Calculated properties

Pb3SnS4 in C2/c (-1% uniaxial strain along [001]) was studied in PET-OMat-S (machine-learned potential), where its strain energy equals 0.412 meV atom⁻¹ and its axial stress under uniaxial loading (tensile positive) equals -0.500 GPa.
Within r2SCAN, O₆RuSnSr₂ in C2/m is found to have an enthalpy of formation of -2.25 eV atom⁻¹.
Within SCAN, Pt₃W₂ in I4/mmm is found to have a mean density of states in a window of roughly ±0.2 eV centred on E_F of 0.688 states/eV per atom.
V2Sn in Cmcm (on the lattice of V2Al) was studied in r2SCAN, where its power reflection coefficient at 589 nm equals 53.18 %, its refractive index at 589 nm equals 3.929, its refractive index at 193 nm equals 1.899 and its optical extinction coefficient at a wavelength of 193 nm equals 2.274.
Within vdW-DF-C09, CoFe₃Mn in I4mm (remark: doubtful: it includes the strain energy of another functional's geometry) is found to have an enthalpy of formation of 0.04 eV atom⁻¹.
NaRuS₂ in P-3m1 was studied in revTPSS, where its cell volume per atom equals 17.8 Å3/atom.
Within HISS, CrRaS₂ in P4/nmm (under biaxial strain of +3% in the (001) plane) is found to have a maximum local spin moment of 3.494 μB.
Within MACE-MPA-0 (machine-learned potential), CoGa₂HgSr in P4/mmm is found to have a second-order elastic constant C44 of 14.25 GPa, a VRH Poisson's ratio of 0.290, a longitudinal wave velocity of the polycrystalline aggregate of 3.824 km/s, a polycrystalline transverse sound velocity of 2.078 km/s and a Debye temperature from elastic wave velocities of 246.5 K.
Within LDA, CoPdAs in F-43m is found to have a computed bandgap of 0.00 eV.
Within r2SCAN, Al₅Ni₆Sn in Cmmm is found to have an enthalpy of formation of -0.54 eV atom⁻¹.
Experiment gives PSc (Fm-3m) a formation enthalpy of -343 kJ/mol (298 K, Knudsen effusion at 1767-2209 K). Within PBEsol, PSc in P6₃/mmc is found to have an enthalpy of formation of -1.42 eV atom⁻¹.
Within r2SCAN, FMoTe₂ in R-3m (constrained to the CrTe₂F lattice) is found to have a mean density of states in a window of roughly ±0.2 eV centred on E_F of 0.428 states/eV per atom, an average Fermi velocity of 4.242 10⁵ m/s, a spin polarization P close to the Fermi level of 19.71 % and a maximum local spin moment of 1.992 μB.